Calculated properties

Ba2 O5 Os1 in Pnma, spin polarisation off by DFT (r2SCAN) -> atomic volume 14.9 Å^3/atom
chalcopyrite CdSiAs$_{2}$ in I-42d by DFT (r2SCAN) -> calculated density 5.03 g/cm3, E$_{hull}$ (compound itself excluded from the hull) -48 meV per atom, E$_{coh}$ 3.07 eV/atom; vs measured: density 5.12 g/cm³ (chalcopyrite, from lattice constants)
B1 Li1 Mg1 N2 in I-4m2 by rev-vdW-DF2 -> formation energy -1.03 eV/atom
S2 Sb2 Te1 in Pm by r2SCAN+rVV10 -> formation energy -0.22 eV/atom
ScO in Pmmn by DFT (r2SCAN) -> atomic volume 14.4 Å^3/atom
Na2Li2Ca8BiSb3O4 in Pmmm by r2SCAN+rVV10 -> atomic volume 20.3 Å^3/atom
Bi2 Nb1 Rb7 Sb2 in P2$_{1}$, temperature: 300 by r2SCAN+rVV10 -> phonon thermal conductivity along the c axis at 300 K from r2SCAN Boltzmann transport calculations 0.27 W m⁻¹ K⁻¹
KCdGaAs2 in Pnma, (010) surface by r2SCAN+rVV10 -> IP 4.21 eV
B4 Co1 Mg1 in Cmmm, spin-orbit: if heavy by DFT (r2SCAN) -> 300 K resistivity of 8-nm-wide square nanowires from r2SCAN, corrected for spin-orbit interaction where applicable 28.1 μΩ cm
B1 N1 Zr4 in Imma by DFT (r2SCAN) -> total magnetic moment per atom 0.00 μ_B/atom
C3 Re1 W2 in P-62c, (11-21) face by DFT (PBEsol) -> surface energy 3.92 J/m^2
BaCaAg4 in P6/mmm by G0W0@r2SCAN -> G0W0 quasiparticle lifetime of electrons 2 eV above the Fermi level 4.6 fs, hot-electron inelastic mean free path at 2 eV calculated with G0W0 1.9 nm, hot-electron inelastic mean free path at 5 eV calculated with G0W0 0.6 nm, G0W0 hole lifetime at 2 eV 4.6 fs, hot-hole inelastic mean free path λ$_{h}$ at 2 eV from one-shot GW 2.3 nm
Zr3TiO8 in P1 by DFT (r2SCAN) -> formation energy -3.62 eV/atom
B2 S3 Si1 in R-3m by DFT (r2SCAN) -> formation energy -0.55 eV/atom
Bi4 Co1 Rh3 Te4 in R3, temperature: 600, bands: hse06, carriers: holes, doping: 19 by r2SCAN's bands fitted to HSE06's (with spin-orbit coupling) -> energy gap E$_{g}$ of the band structure used, at the HSE06+SOC level 0.28 eV
Fe1 Ni2 in Pnma by DFT (r2SCAN) -> max. atomic moment 3.12 μ_B, spontaneous magnetization 1.59 T, abs((N_↑ − N_↓)/(N_↑ + N_↓)) at E$_{F}$ 51 %, ferromagnetic stabilization energy relative to the lowest competing magnetic order 92 meV per magnetic atom; vs measured: Fe1 Ni2 (alloy, Fm-3m): saturation moment per atom 1.444 μB (2 K, SQUID)
ordered CdTe$_{0.8}$S$_{0.2}$ in R3m by r2SCAN+rVV10 -> atomic volume 32.6 Å^3/atom
ordered Hf$_{0.5}$Ti$_{0.5}$B in Pmc2$_{1}$, spin-orbit: if heavy by the Boltzmann equation for a metal (r2SCAN, scaled by Ziman's formula, with PBEsol's spin-orbit correction) -> ρ$_{ph}$(77 K) from Ziman's resistivity formula 1.74 μΩ cm
Ba2 Bi2 O1 in Pccm by DFT (r2SCAN) -> calculated density 6.15 g/cm3, E$_{hull}$ (compound itself excluded from the hull) 180 meV per atom, E$_{coh}$ 3.72 eV/atom, DOS at E$_{F}$ 0.407 per eV per atom
Ge1 Li1 in P4/mmm by the RPA on two polymorphs (on r2SCAN's orbitals) -> RPA total-energy difference with respect to the other phase (positive if this one is higher) 57 meV per atom
Ti2C in R-3m by DFT (r2SCAN) -> shear elastic modulus 69 GPa, elastic modulus 179 GPa
LuAlO3 in Pnma by hybrid DFT (HSE06) -> calculated bandgap energy 7.76 eV
Cu2 I2 In2 Te3 in C2 by r2SCAN+rVV10 -> shear elastic modulus 15 GPa, elastic modulus 38 GPa
Ga2 In1 N3 in Imm2 by r2SCAN+rVV10 -> shear elastic modulus 88 GPa, elastic modulus 226 GPa